Calculated properties

formula, symmetry, system, expt., theory, result
In4Ga3Sb7, "Imm2, No. 44", -, -, DFT-r2SCAN, cell parameter a 4.514 Å; unit-cell edge length b 4.515 Å; length of lattice vector c 44.56 Å
AgInTe2, "I-42d, No. 122", "Mn replacing Ag, on 1 of 8 sublattice sites", -, DFT-r2SCAN, cell parameter a 6.517 Å; length of lattice vector c 12.90 Å; average of the 4 shortest interatomic distances from the doping site 2.725 Å; ΔV_atom/V_atom 0.441 %
Pd3Ag7, "P-1, No. 2", "Cd replacing Ag (site 3 of 4), on 1 of 21 sublattice sites", -, DFT-r2SCAN, cell parameter a 4.079 Å; unit-cell edge length b 5.708 Å; length of lattice vector c 7.578 Å; average of the 12 shortest interatomic distances from the doping site 2.865 Å; ΔV_atom/V_atom 0.449 %
Mg5RhCu4, P4/mmm, "Al substituting for Mg (site 2 of 3), 1 in 20", -, DFT-r2SCAN, cell parameter a 3.117 Å; length of lattice vector c 15.41 Å; average of the 8 shortest interatomic distances from the doping site 2.568 Å; ΔV_atom/V_atom -0.803 %
L12 NbIr3, -, "Co replacing Ir, Co doping level: 4.17%", -, DFT-r2SCAN, cell parameter a 3.890 Å; average of the 12 shortest interatomic distances from the doping site 2.725 Å; ΔV_atom/V_atom -0.703 %
La4PtPd3, Pmm2, -, -, DFT-r2SCAN, cell parameter a 3.979 Å; unit-cell edge length b 4.601 Å; length of lattice vector c 11.15 Å
In2GaAl4P7, Imm2, "Cd substituting for In, 1 in 4", -, DFT-r2SCAN, cell parameter a 3.890 Å; unit-cell edge length b 27.73 Å; length of lattice vector c 5.662 Å; average of the 4 shortest interatomic distances from the doping site 2.543 Å; ΔV_atom/V_atom -0.234 %
PtS, P42/mmc, under +1.5% of biaxial strain in the (001) plane, "unstrained PtS (cooperite, P42/mmc): a = 3.47, c = 6.11 Å (298 K, X-ray diffraction)", DFT-PBEsol, cell parameter a 3.522 Å; length of lattice vector c 6.009 Å
SrIrPdGa2, P4/nmm, -, -, DFT-r2SCAN, cell parameter a 4.374 Å; length of lattice vector c 10.16 Å; theoretical density 8.983 g/cm3; average nearest-neighbour interatomic distance 2.677 Å; shortest interatomic distance d_min 2.486 Å
ThNAt, "P4/nmm, No. 129", -, -, r2SCAN+D3(BJ), cell parameter a 4.134 Å; length of lattice vector c 9.668 Å; theoretical density 9.167 g/cm3; average nearest-neighbour interatomic distance 2.768 Å; average spacing between adjacent layers 9.668 Å
2H ε-GaSe, -, "In replacing Se (site 2 of 2), on 1 of 16 sublattice sites", -, r2SCAN+D3(BJ), cell parameter a 3.764 Å; length of lattice vector c 15.92 Å; average of the 3 shortest interatomic distances from the doping site 2.752 Å; ΔV_atom/V_atom -0.509 %
La6Sn2Te3S, "P-1, No. 2", "Sr replacing La (next to 2 S, 1 Sn and 3 Te), on 1 of 18 sublattice sites", -, DFT-r2SCAN, cell parameter a 4.572 Å; unit-cell edge length b 9.157 Å; length of lattice vector c 10.24 Å; average of the 6 shortest interatomic distances from the doping site 3.276 Å; ΔV_atom/V_atom 0.517 %
Pd7CuAs2, "I4/mmm, No. 139", "Pb replacing As, on 1 of 6 sublattice sites", -, DFT-r2SCAN, cell parameter a 3.979 Å; length of lattice vector c 20.29 Å; average of the 8 shortest interatomic distances from the doping site 2.707 Å; ΔV_atom/V_atom 2.388 %
Mg3Au2In, Pmc21, -, -, DFT-r2SCAN, cell parameter a 4.409 Å; unit-cell edge length b 8.557 Å; length of lattice vector c 6.234 Å; theoretical density 8.214 g/cm3; average nearest-neighbour interatomic distance 2.768 Å; shortest interatomic distance d_min 2.705 Å
Rb2AgCl7, "C2/m, No. 12", -, -, DFT-HSE06, cell parameter a 11.54 Å; unit-cell edge length b 6.991 Å; length of lattice vector c 9.025 Å; theoretical density 2.686 g/cm3; average nearest-neighbour interatomic distance 2.512 Å; interaxial angle β in the conventional cell 116.5 degrees
AgBC4N4, "P-43m, No. 215", "Se replacing N, on 1 of 16 sublattice sites", -, DFT-r2SCAN, cell parameter a 5.777 Å; d_avg (doped site to nearest atom) 1.687 Å
BiBO3, P21/c, -, "a = 6.585, b = 5.027, c = 8.349 Å (experimental cell quoted from Z. Naturforsch. B 59, on the paper's own axes)", DFT-HSE06, cell parameter a 6.623 Å; unit-cell edge length b 5.068 Å; length of lattice vector c 8.430 Å; theoretical density 6.640 g/cm3; average nearest-neighbour interatomic distance 1.531 Å; interaxial angle β in the conventional cell 108.8 degrees
MgHfNiZn, "F-43m, No. 216", "In replacing Mg, on 1 of 8 sublattice sites", -, DFT-r2SCAN, cell parameter a 6.316 Å; average of the 8 shortest interatomic distances from the doping site 2.772 Å; ΔV_atom/V_atom 0.270 %
BaCo6As4, "I4/mmm, No. 139", "Sb replacing As (4-fold site), on 1 of 16 sublattice sites", -, DFT-r2SCAN, cell parameter a 3.800 Å; length of lattice vector c 24.01 Å; average of the 4 shortest interatomic distances from the doping site 2.438 Å; ΔV_atom/V_atom 1.281 %
U2Ir2Sn, "P4/mbm, No. 127", -, -, DFT-PBEsol, cell parameter a 7.579 Å; length of lattice vector c 3.490 Å
Hf4CuGaC2, "P-6m2, No. 187", "Li replacing Cu, on 1 of 4 sublattice sites", -, DFT-r2SCAN, cell parameter a 3.261 Å; length of lattice vector c 13.83 Å; average of the 6 shortest interatomic distances from the doping site 2.883 Å; ΔV_atom/V_atom 0.992 %
Zr5C4, "R-3m, No. 166", -, -, DFT-r2SCAN, cell parameter a 3.347 Å; length of lattice vector c 40.50 Å; theoretical density 6.391 g/cm3; average nearest-neighbour interatomic distance 2.292 Å; shortest interatomic distance d_min 2.251 Å
MgVO3, "Cmcm, No. 63", "Nb replacing Mg, on 1 of 6 sublattice sites", -, DFT-PBEsol, cell parameter a 5.274 Å; unit-cell edge length b 10.19 Å; length of lattice vector c 5.259 Å; average of the 5 shortest interatomic distances from the doping site 2.019 Å; ΔV_atom/V_atom 1.948 %
PtPd3, "P-6m2, No. 187", -, -, DFT-r2SCAN, cell parameter a 2.753 Å; length of lattice vector c 9.150 Å; theoretical density 14.22 g/cm3; average nearest-neighbour interatomic distance 2.753 Å; shortest interatomic distance d_min 2.753 Å
Zn4Al3, "P63/m, No. 176", -, -, DFT-r2SCAN, cell parameter a 7.317 Å; length of lattice vector c 4.608 Å
L21 Co2FeAl, -, "As replacing Al, on 1 of 8 sublattice sites", -, DFT-PBEsol, cell parameter a 5.634 Å; average of the 8 shortest interatomic distances from the doping site 2.410 Å; ΔV_atom/V_atom 0.405 %
SnGe6Se3Te4, "Cm, No. 8", -, -, r2SCAN+rVV10, cell parameter a 7.111 Å; unit-cell edge length b 4.105 Å; length of lattice vector c 25.00 Å
Chevrel-phase Mo3Te4, -, "Au replacing Mo, on 1 of 12 sublattice sites", -, DFT-r2SCAN, cell parameter a 10.51 Å; length of lattice vector c 11.72 Å; average of the 9 shortest interatomic distances from the doping site 2.869 Å; ΔV_atom/V_atom -0.858 %
Sc2Ir6B, "Fm-3m, No. 225", -, "a = 7.965 Å (ordered double perovskite boride (boron-vacancy ordered, K2PtCl6-type arrangement), X-ray diffraction)", DFT-r2SCAN, cell parameter a 8.011 Å
L12 FePd3, -, "Ir replacing Fe, on 1 of 8 sublattice sites", -, DFT-r2SCAN, cell parameter a 3.866 Å; average of the 12 shortest interatomic distances from the doping site 2.747 Å; ΔV_atom/V_atom 0.476 %
A15 V3Pd, -, "Ru replacing vanadium, on 1 of 24 sublattice sites", -, DFT-r2SCAN, cell parameter a 4.781 Å; average of the 14 shortest interatomic distances from the doping site 2.781 Å; ΔV_atom/V_atom 0.002 %
TaSi2, "P3112, No. 151", "Ca replacing Ta, on 1 of 9 sublattice sites", -, DFT-r2SCAN, cell parameter a 4.815 Å; length of lattice vector c 6.651 Å; average of the 10 shortest interatomic distances from the doping site 2.784 Å; ΔV_atom/V_atom 2.748 %